tetragonal Ga$_2$AlAs$_3$ [I-4m2], (001) plane strained biaxially by +2.4% by GW (G₀W₀@PBE) -> theoretical band gap 1.31 eV
GdCoGe3 [I4mm], on the lattice of LaCoGe3 by HISS -> theoretical band gap 0.00 eV
rhombohedral TiCu$_2$Al$_4$ [R-3m], lattice fixed to that of TiPt$_2$Al$_4$ by PBEsol -> theoretical band gap 0.00 eV
rhombohedral Ga$_3$AlPSb$_3$ [R3m], (0001) plane strained biaxially by +0.5% by HSE06 -> theoretical band gap 0.00 eV
orthorhombic C$_4$H$_{12}$Si [Pnma], under 8 GPa pressure by LDA -> theoretical band gap 6.13 eV
tetragonal MgHfYAg [P4mm] by HSE06 -> theoretical band gap 0.00 eV
tetragonal NOBrF$_4$ [I4cm], under 1 GPa pressure by HSE06+D3 -> theoretical band gap 3.10 eV
hexagonal WSe$_2$ [P-6m2] by AK13 -> theoretical band gap 1.70 eV [experimental value: WSe2 (P-6m2): optical gap = 1.74 eV (film, 1 layer, 0 K, photoluminescence of the neutral exciton)]
PtCu3 [Pm-3m], +3% uniaxial strain along [110] by HSE06 -> theoretical band gap 0.00 eV [experimental value: unstrained PtCu3 (ordered L1_2, Pm-3m): band gap = 0 eV (metallic, no gap)]
hexagonal TaCoIr [P6$_3$/mmc] by HISS -> theoretical band gap 0.00 eV
hexagonal Ga$_4$SbAs$_3$ [P6$_3$mc] by r²SCAN50 -> theoretical band gap 3.08 eV [experimental value: GaAs0.75Sb0.25 (alloy, F-43m): band gap = 1.08 eV (film, 300 K, photoemission)]
tetragonal Hf$_5$Te$_4$ [I4/m] by LDA (VWN) -> theoretical band gap 0.00 eV
rhombohedral K$_2$MnGeF$_6$ [R-3], (0001) plane strained biaxially by +1% by HSE06 -> theoretical band gap 4.15 eV
monoclinic C$_8$H$_7$NSe$_2$ [P2$_1$] by HISS -> theoretical band gap 2.31 eV
In3Al2Sb5 [C2/m] by r2SCAN -> theoretical band gap 0.00 eV
monoclinic Ge$_2$PbCl$_7$F [Cm], lattice fixed to that of Ge$_2$SnCl$_7$F by r²SCAN+rVV10 -> theoretical band gap 2.24 eV
2H-LiTaS2 [P63/mmc] by HSE06@PBE -> theoretical band gap 1.09 eV
trigonal ReW$_3$Se$_7$Te [P3m1] by rVV10 -> theoretical band gap 0.00 eV
trigonal PbCd$_5$S$_4$Se$_2$ [P3m1] by HSE06 -> theoretical band gap 1.62 eV
rhombohedral CdHfO$_3$ [R-3], under 6 GPa pressure by TPSS -> theoretical band gap 3.30 eV
triclinic Fe$_2$Si$_8$As$_3$P$_5$ [P1], P1 site ordering, fraction of unlike pairs = 47% by HSEsol -> theoretical band gap 1.74 eV
monoclinic CdAlGaS$_2$Te$_2$ [C2] by TPSS -> theoretical band gap 1.40 eV
anti-K2NiF4-type Ca$_4$Bi$_2$O, [100] axis strained uniaxially by +1.5% by PBEsol -> theoretical band gap 0.66 eV
Ag2NiGeSe4 [I-4], no spin by HSE06 -> theoretical band gap 0.00 eV
triclinic C$_{22}$H$_{12}$N$_2$O$_2$S [P-1], under 0.5 GPa pressure by HSE06+D3(BJ) -> theoretical band gap 1.48 eV
rhombohedral NaCl$_3$ [R-3m] by r2SCAN -> theoretical band gap 2.39 eV
tetragonal NiPd$_2$Fe [P4/mmm], (001) plane strained biaxially by +1% by PBEsol+DMFT -> theoretical band gap 0.00 eV
orthorhombic Co$_3$Ga [Cmcm], ferromagnetic by HSE06 (remark: doubtful: the cell isn't fully relaxed) -> theoretical band gap 0.00 eV
cubic LuN$_2$ [Fm-3m] by PBEsol -> theoretical band gap 0.00 eV
tetragonal MnPd$_5$As [P4/mmm], UUD spin structure by r2SCAN -> theoretical band gap 0.00 eV
Ti5CrMn6 [Immm], at 5 GPa by vdW-DF-C09 -> theoretical band gap 0.00 eV
orthorhombic ZrTa$_2$Ti$_3$Sn$_3$ [Amm2] by r²SCAN+SOC -> theoretical band gap 0.00 eV